Au<sub>4</sub>CdAl<sub>3</sub>Ba<sub>3</sub> in Cm, no. 8 by WC => density of states within about 0.4 eV of the Fermi level 0.442 states/eV per atom
ZnSe (zinc selenide) in P4<sub>2</sub>/mnm, no. 136, -0.75% biaxial strain in the (100) plane by PBEsol => hole mass (harmonic mean over directions) 0.295 m_e, energy relative to the unstrained cell 0.553 meV/atom, mean in-plane stress, positive in tension -0.387 GPa; vs lab value: unstrained ZnSe (zincblende, F-43m): hole mass 0.6 m_e
C22H2F10O2Se3 in P-1 by HSE06+D3(BJ) (remark: doubtful: the cell isn't fully relaxed) => lowest optical phonon at the zone centre (negative if imaginary) 17.80 cm⁻¹
W2B3 in Imm2, +0.5% biaxial strain in the (100) plane by PBEsol => density of states within about 0.2 eV of the Fermi level 0.262 states/eV per atom, energy relative to the unstrained cell 0.991 meV/atom, mean in-plane stress, positive in tension 3.409 GPa
Sb2S2Te in I4/mmm by r²SCAN+D4 => energy of formation -0.06 eV/atom
Mo<sub>2</sub>Nb<sub>2</sub>CN<sub>3</sub> in P3m1, no. 156 by r2SCAN => volume 10.6 Å³/atom
ordered Ta<sub>0.75</sub>Nb<sub>0.25</sub>N in Imm2, no. 44, -0.5% biaxial strain in the (010) plane by r2SCAN => volume 10.7 Å³/atom
ordered Hf<sub>0.5</sub>Ti<sub>0.5</sub>Si<sub>2</sub> in F222, no. 22, +2.4% biaxial strain in the (001) plane by r2SCAN (remark: doubtful) => energy relative to the unstrained cell 15.65 meV/atom
Sn<sub>2</sub>Mn<sub>2</sub>Y in I4/mmm, no. 139 by v2-sregTM (remark: not the ground state) => net moment 1.47 μB/atom
Al<sub>2</sub>Ir<sub>2</sub>Fe<sub>2</sub>TiZr in P-4m2, no. 115 by r2SCAN => energy of formation -0.73 eV/atom
Fe<sub>2</sub>MoB<sub>4</sub> in Immm, no. 71, +2% biaxial strain in the (001) plane, other dimensions held by PBEsol => net moment 0.20 μB/atom
Ge7C in Pmm2 by LDA => density of states within about 0.2 eV of the Fermi level 0.067 states/eV per atom
PbHgSSe in P2/m, no. 10, at 3 GPa by PBEsol => density 9.271 g/cm³, mean distance to the nearest neighbour 2.784 Å, shortest distance from Se to its first shell of neighbours 2.712 Å, longest distance from Se to its first shell of neighbours 2.712 Å
ScAg5 in C2/m, +2% biaxial strain in the (010) plane by HSEsol (remark: doubtful) => energy relative to the unstrained cell 2.177 meV/atom
SnSr<sub>3</sub>S in Pm-3m, no. 221 by r2SCAN => shear modulus (Hill average) 25.46 GPa, Young's modulus (Hill average) 61.52 GPa, elastic constant C11 91.89 GPa, elastic constant C12 6.80 GPa, elastic constant C44 17.81 GPa
Mo<sub>4</sub>W<sub>3</sub> in Fmm2, no. 42 by MACE-MPA-0 (machine-learned potential) => energy of formation 0.00 eV/atom
Y2Mn3CoGa4 in P-4m2 by PET-OMat-S (machine-learned potential) (remark: not the ground state) => lowest optical phonon at the zone centre (negative if imaginary) 61.30 cm⁻¹
NaLi2AcP2 in P-3m1, -1.6% uniaxial strain along [0001] by HSE12 => onset of strong absorption (10 per μm) 2.334 eV, reflectance at 589 nm 30.00 %, refractive index at 589 nm 3.420, extinction coefficient at 589 nm 0.074, refractive index at 193 nm 2.213, extinction coefficient at 193 nm 2.384
Sn<sub>2</sub>Cd<sub>2</sub>SiO<sub>8</sub> in C2/m, no. 12 by PBEsol+D3 => calculated smallest direct gap 0.929 eV
Cu<sub>3</sub>Ni<sub>5</sub> in Cmmm, no. 65 by PBEsol+SOC => net moment 0.22 μB/atom
IrZrLiSi in F-43m, no. 216 by MACE-MPA-0 (machine-learned potential) => longitudinal speed of sound in a polycrystal 5.933 km/s, transverse speed of sound in a polycrystal 3.010 km/s, elastic Debye temperature 408.9 K
Pt<sub>2</sub>PdBaO<sub>6</sub> in Cmmm, no. 65, on the lattice of SrPdPt2O6 by r2SCAN (remark: doubtful: two programs disagree under PBEsol) => Poisson's ratio (Hill average) 0.407, longitudinal speed of sound in a polycrystal 5.404 km/s
Bi<sub>3</sub>Ba<sub>7</sub>S<sub>2</sub> in I4/mmm, no. 139 by SevenNet-l3i5 (machine-learned potential) => elastic constant C44 6.84 GPa, Poisson's ratio (Hill average) 0.327, longitudinal speed of sound in a polycrystal 2.969 km/s, transverse speed of sound in a polycrystal 1.506 km/s, elastic Debye temperature 141.8 K
ScYCs<sub>2</sub>Se<sub>4</sub> in P-3m1, no. 164 by PBEsol => volume 29.7 Å³/atom
C20H28Br2O4 in P21/c, at 4 GPa by HSE06+D3 => calculated band gap 4.76 eV
Al<sub>4</sub>Nb<sub>2</sub>Lu in I4/mmm, no. 139, +3% biaxial strain in the (001) plane by N12-SX => calculated band gap 0.00 eV
Ca2TiBiO6 in R3 by MS2 => calculated band gap 0.00 eV
AlCoNbLi in F-43m, no. 216 by LDA => energy of formation -0.40 eV/atom
Cu<sub>4</sub>PbCaO<sub>6</sub> in P2<sub>1</sub>/m, no. 11 by SevenNet-l3i5 (machine-learned potential) => bulk modulus 58 GPa
TaLaBa<sub>2</sub>O<sub>6</sub> in R-3, no. 148, -1% biaxial strain in the (11-20) plane by SevenNet-l3i5 (machine-learned potential) => volume 16.4 Å³/atom
Cu<sub>7</sub>Ag<sub>3</sub> in C2/m, no. 12 by r2SCAN => density 9.601 g/cm³, mean distance to the nearest neighbour 2.607 Å, lattice constant a 13.56 Å, lattice constant b 3.750 Å, lattice constant c 5.342 Å, β of the conventional cell 102.0 °
MgGeN2 in R-3m, +0.5% uniaxial strain along [1-100] by r²SCAN+D3(BJ) => calculated band gap 3.09 eV; vs lab value: MgGeN2 (Pna21): band gap 4.28 eV (film, optical transmittance)